Simulation summary

CsI (Fm-3m)
functional: LDA
Hill-averaged shear modulus G_H: 5.17 GPa
Hill-averaged Young's modulus: 13.81 GPa
single-crystal elastic constant C11: 36.77 GPa
single-crystal elastic constant C12: 2.76 GPa
single-crystal elastic constant C44: 1.63 GPa
Poisson's ratio from the Hill-averaged bulk and shear moduli: 0.337
lab value: CsI (CsCl type, Pm-3m): Poisson's ratio = 0.255 (286 K, Hill average of single-crystal elastic constants, ultrasonic pulse); CsI (Pm-3m): shear modulus = 7.2 GPa, Young's modulus = 18 GPa

monoclinic NiAg₂Cu₃ (C2/m)
functional: EAM (force field)
Hill-averaged shear modulus G_H: 23.94 GPa
Hill-averaged Young's modulus: 67.44 GPa
Poisson's ratio from the Hill-averaged bulk and shear moduli: 0.408
polycrystalline longitudinal sound velocity: 4.087 km/s
isotropic aggregate V_S: 1.608 km/s
elastic Debye temperature θ_D: 225.7 K

monoclinic Ba₂Ca₂LiMg₃Zn₄ (Pm)
functional: SevenNet-0 (machine-learned potential)
Hill-averaged shear modulus G_H: 7.59 GPa
Hill-averaged Young's modulus: 20.67 GPa
highest zone-center phonon frequency of the computed cell: 261.2 cm-1
ΔH_mix relative to BaCaMg₂Zn₂ (Amm2) and BaCaLi₂Zn₂ (Amm2): -4.303 meV/atom

tetragonal CoNiCdGe (P4mm)
functional: MACE-MPA-0 (machine-learned potential)
Hill-averaged shear modulus G_H: 49.03 GPa
Hill-averaged Young's modulus: 130.8 GPa
single-crystal elastic constant C11: 190.9 GPa
single-crystal elastic constant C12: 100.2 GPa
single-crystal elastic constant C13: 105.2 GPa
single-crystal elastic constant C33: 176.5 GPa

monoclinic PdSeS (P2₁/c)
functional: GGA-PBEsol
remark: doubtful
Hill-averaged shear modulus G_H: 21.21 GPa
Hill-averaged Young's modulus: 54.00 GPa
Poisson's ratio from the Hill-averaged bulk and shear moduli: 0.273
polycrystalline longitudinal sound velocity: 3.379 km/s
isotropic aggregate V_S: 1.889 km/s
elastic Debye temperature θ_D: 229.7 K

monoclinic Ge₇Si₅ (Cm)
functional: GFN1-xTB (tight binding)
Hill-averaged shear modulus G_H: 37.35 GPa
Hill-averaged Young's modulus: 96.25 GPa
Poisson's ratio from the Hill-averaged bulk and shear moduli: 0.288
Vickers hardness (empirical model): 5.640 GPa

tetragonal Sr₂ScVO₆ (I4/m)
functional: CHGNet 0.3.0 (machine-learned potential)
Hill-averaged shear modulus G_H: 68.26 GPa
Hill-averaged Young's modulus: 176.6 GPa
single-crystal elastic constant C11: 225.9 GPa
single-crystal elastic constant C12: 94.61 GPa
single-crystal elastic constant C13: 100.4 GPa
single-crystal elastic constant C33: 243.2 GPa

monoclinic Sn₂SSe₃ (P2₁/m)
functional: PET-OMat-S+D3(BJ) (machine-learned potential)
Hill-averaged shear modulus G_H: 19.01 GPa
Hill-averaged Young's modulus: 48.75 GPa
Poisson's ratio from the Hill-averaged bulk and shear moduli: 0.282

NbOBrI (C2)
functional: MACE-MPA-0+D3(BJ) (machine-learned potential)
Hill-averaged shear modulus G_H: 19.49 GPa
Hill-averaged Young's modulus: 48.53 GPa
Poisson's ratio from the Hill-averaged bulk and shear moduli: 0.245

Pt (Fm-3m)
functional: SevenNet-l3i5 (machine-learned potential)
Hill-averaged shear modulus G_H: 56.77 GPa
Hill-averaged Young's modulus: 158.2 GPa
single-crystal elastic constant C11: 295.2 GPa
single-crystal elastic constant C12: 224.1 GPa
single-crystal elastic constant C44: 77.67 GPa
Poisson's ratio from the Hill-averaged bulk and shear moduli: 0.394
lab value: shear modulus = 60.9 GPa (annealed), Young's modulus = 168 GPa (293 K), C11 = 346.7 GPa (single crystal, 300 K), C12 = 250.7 GPa (single crystal, 300 K), C44 = 77 GPa (fcc), Poisson's ratio = 0.39

ZnSiO3 (R3c)
functional: rigid-ion Morse (force field)
Hill-averaged shear modulus G_H: 74.81 GPa
Hill-averaged Young's modulus: 198.3 GPa
single-crystal elastic constant C11: 406.2 GPa
single-crystal elastic constant C12: 166.6 GPa
single-crystal elastic constant C13: 73.14 GPa
single-crystal elastic constant C33: 308.9 GPa

HfWN2 (P-3m1)
functional: SevenNet-0 (machine-learned potential)
Hill-averaged shear modulus G_H: 109.1 GPa
Hill-averaged Young's modulus: 300.7 GPa
single-crystal elastic constant C11: 553.5 GPa
single-crystal elastic constant C12: 342.9 GPa
single-crystal elastic constant C13: 290.5 GPa
single-crystal elastic constant C33: 759.0 GPa

orthorhombic Cd₂HgSTe₂ (Imm2)
functional: GGA-PBEsol
Hill-averaged shear modulus G_H: 14.30 GPa
Hill-averaged Young's modulus: 38.97 GPa
Poisson's ratio from the Hill-averaged bulk and shear moduli: 0.362
polycrystalline longitudinal sound velocity: 3.216 km/s
isotropic aggregate V_S: 1.495 km/s
elastic Debye temperature θ_D: 159.9 K

orthorhombic Ga₄PAs₂Sb (Pmm2)
functional: GFN1-xTB (tight binding)
Hill-averaged shear modulus G_H: 29.73 GPa
Hill-averaged Young's modulus: 76.46 GPa
highest zone-center phonon frequency of the computed cell: 301.1 cm-1
Poisson's ratio from the Hill-averaged bulk and shear moduli: 0.286
Vickers hardness (empirical model): 4.490 GPa
polycrystalline longitudinal sound velocity: 4.508 km/s

orthorhombic Hg₂ZnS₃ (Imm2)
functional: GGA-PBE
Hill-averaged shear modulus G_H: 20.14 GPa
Hill-averaged Young's modulus: 53.94 GPa
highest zone-center phonon frequency of the computed cell: 289.9 cm-1
Poisson's ratio from the Hill-averaged bulk and shear moduli: 0.339
polycrystalline longitudinal sound velocity: 3.599 km/s
isotropic aggregate V_S: 1.776 km/s

monoclinic ZrTaNbGa₉ (Cm)
functional: PET-OMat-S (machine-learned potential)
Hill-averaged shear modulus G_H: 73.13 GPa
Hill-averaged Young's modulus: 180.8 GPa
highest zone-center phonon frequency of the computed cell: 266.6 cm-1
ΔH_mix relative to ZrTa₂Ga₉ (C2/m) and ZrNb₂Ga₉ (C2/m): -0.137 meV/atom

orthorhombic HfTa₂Si₆ (C222)
functional: SevenNet-0 (machine-learned potential)
Hill-averaged shear modulus G_H: 61.40 GPa
Hill-averaged Young's modulus: 163.0 GPa
Poisson's ratio from the Hill-averaged bulk and shear moduli: 0.327
polycrystalline longitudinal sound velocity: 5.254 km/s
isotropic aggregate V_S: 2.662 km/s
elastic Debye temperature θ_D: 359.5 K

tetragonal GeSi₉ (I4̄m2)
functional: GFN1-xTB (tight binding)
Hill-averaged shear modulus G_H: 45.13 GPa
Hill-averaged Young's modulus: 114.7 GPa
single-crystal elastic constant C11: 151.0 GPa
single-crystal elastic constant C12: 37.83 GPa

Al5GaP2As4 (Cm)
functional: GFN1-xTB (tight binding)
Hill-averaged shear modulus G_H: 31.73 GPa
Hill-averaged Young's modulus: 82.22 GPa
highest zone-center phonon frequency of the computed cell: 404.0 cm-1
ΔH_mix relative to Ga₃PAs₂ (Imm2) and Al₃PAs₂ (Imm2): -20.31 meV/atom
Poisson's ratio from the Hill-averaged bulk and shear moduli: 0.296
Vickers hardness (empirical model): 4.791 GPa

Si5Ge3 (P-43m)
functional: GGA-PBEsol
Hill-averaged shear modulus G_H: 57.29 GPa
Hill-averaged Young's modulus: 140.2 GPa
mixing enthalpy (reference states: Si and Ge, both in space group Fd3̄m): 20.11 meV/atom
Poisson's ratio from the Hill-averaged bulk and shear moduli: 0.224
Vickers hardness (empirical model): 8.651 GPa
polycrystalline longitudinal sound velocity: 6.758 km/s

tetragonal Pb₂Cd₂Se₃S (I4/mmm)
functional: MACE-MPA-0 (machine-learned potential)
Hill-averaged shear modulus G_H: 23.69 GPa
Hill-averaged Young's modulus: 61.18 GPa
highest zone-center phonon frequency of the computed cell: 151.5 cm-1
Poisson's ratio from the Hill-averaged bulk and shear moduli: 0.291
polycrystalline longitudinal sound velocity: 3.350 km/s
isotropic aggregate V_S: 1.818 km/s

orthorhombic Au₂Tl₃Ga (Fmm2)
functional: PET-OMAD-S (machine-learned potential)
Hill-averaged shear modulus G_H: 7.22 GPa
Hill-averaged Young's modulus: 20.63 GPa
highest zone-center phonon frequency of the computed cell: 139.1 cm-1
Poisson's ratio from the Hill-averaged bulk and shear moduli: 0.429
polycrystalline longitudinal sound velocity: 2.104 km/s
isotropic aggregate V_S: 0.741 km/s

GeSi2C2Sn (Cm)
functional: PET-OMAD-S (machine-learned potential)
Hill-averaged shear modulus G_H: 71.99 GPa
Hill-averaged Young's modulus: 182.3 GPa
Poisson's ratio from the Hill-averaged bulk and shear moduli: 0.266
Vickers hardness (empirical model): 10.87 GPa
polycrystalline longitudinal sound velocity: 6.718 km/s
isotropic aggregate V_S: 3.791 km/s

ilmenite LiNbO₃
functional: PET-OMat-S (machine-learned potential)
Hill-averaged shear modulus G_H: 31.26 GPa
Hill-averaged Young's modulus: 82.90 GPa
single-crystal elastic constant C11: 194.0 GPa
single-crystal elastic constant C12: 92.92 GPa
single-crystal elastic constant C13: 22.38 GPa
single-crystal elastic constant C33: 109.5 GPa
lab value: LiNbO3 (R3c): shear modulus = 68 GPa, Young's modulus = 170 GPa

tetragonal Y₂Sc₃N₅ (I4/mmm)
functional: GGA-PBEsol
Hill-averaged shear modulus G_H: 141.3 GPa
Hill-averaged Young's modulus: 339.2 GPa
single-crystal elastic constant C11: 376.7 GPa
single-crystal elastic constant C12: 96.93 GPa
single-crystal elastic constant C13: 91.92 GPa
single-crystal elastic constant C33: 383.3 GPa

zinc-blende GaSb
functional: LDA
remark: doubtful: the k-mesh, or the interpolation on it, may be too coarse
Hill-averaged shear modulus G_H: 24.73 GPa
Hill-averaged Young's modulus: 63.24 GPa
single-crystal elastic constant C44: 27.53 GPa
isotropic aggregate V_S: 2.089 km/s
elastic Debye temperature θ_D: 228.0 K
lab value: shear modulus = 34.2 GPa (isotropic average of measured elastic constants), Young's modulus = 85 GPa (polycrystal, 298 K), C44 = 43.2 GPa (zinc blende, 300 K), transverse speed of sound = 2.52 km/s, Debye temperature = 266 K (zincblende, 300 K)

B2PN (P-4m2)
functional: PET-OMAD-S (machine-learned potential)
Hill-averaged shear modulus G_H: 189.8 GPa
Hill-averaged Young's modulus: 443.9 GPa
ΔH_mix relative to BN (F4̄3m) and BP (F4̄3m): 535.5 meV/atom

rhombohedral Sc₂YInO₆ (R3)
functional: SevenNet-l3i5 (machine-learned potential)
Hill-averaged shear modulus G_H: 64.82 GPa
Hill-averaged Young's modulus: 170.3 GPa
highest zone-center phonon frequency of the computed cell: 603.8 cm-1
ΔH_mix relative to ScInO₃ (R3c) and ScYO₃ (R3c): 7.996 meV/atom
Poisson's ratio from the Hill-averaged bulk and shear moduli: 0.314
polycrystalline longitudinal sound velocity: 6.907 km/s

orthorhombic ZrPtSiGe (Pmm2)
functional: MACE-MPA-0 (machine-learned potential)
Hill-averaged shear modulus G_H: 53.71 GPa
Hill-averaged Young's modulus: 140.9 GPa
highest zone-center phonon frequency of the computed cell: 315.4 cm-1
Poisson's ratio from the Hill-averaged bulk and shear moduli: 0.312
polycrystalline longitudinal sound velocity: 4.585 km/s
isotropic aggregate V_S: 2.398 km/s

rhombohedral NaInS₂ (R3̄m)
functional: PET-OMat-S (machine-learned potential)
Hill-averaged shear modulus G_H: 27.20 GPa
Hill-averaged Young's modulus: 68.30 GPa
Poisson's ratio from the Hill-averaged bulk and shear moduli: 0.256
polycrystalline longitudinal sound velocity: 4.622 km/s
isotropic aggregate V_S: 2.648 km/s
elastic Debye temperature θ_D: 314.4 K

tetragonal Mo₅WRe₂ (P4̄m2)
functional: SevenNet-0 (machine-learned potential)
Hill-averaged shear modulus G_H: 79.66 GPa
Hill-averaged Young's modulus: 220.8 GPa
highest zone-center phonon frequency of the computed cell: 279.0 cm-1
ΔH_mix relative to W₃Re (Pm3̄n) and Mo₃Re (Pm3̄n): -12.72 meV/atom
Poisson's ratio from the Hill-averaged bulk and shear moduli: 0.386
polycrystalline longitudinal sound velocity: 5.617 km/s

orthorhombic HfZrTi₂VN₅ (Imm2)
functional: SevenNet-l3i5 (machine-learned potential)
Hill-averaged shear modulus G_H: 113.0 GPa
Hill-averaged Young's modulus: 296.4 GPa
highest zone-center phonon frequency of the computed cell: 587.7 cm-1
ΔH_mix relative to Zr₂Ti₂VN₅ (Imm2) and Hf₂Ti₂VN₅ (Imm2): -3.688 meV/atom
Poisson's ratio from the Hill-averaged bulk and shear moduli: 0.312
polycrystalline longitudinal sound velocity: 7.321 km/s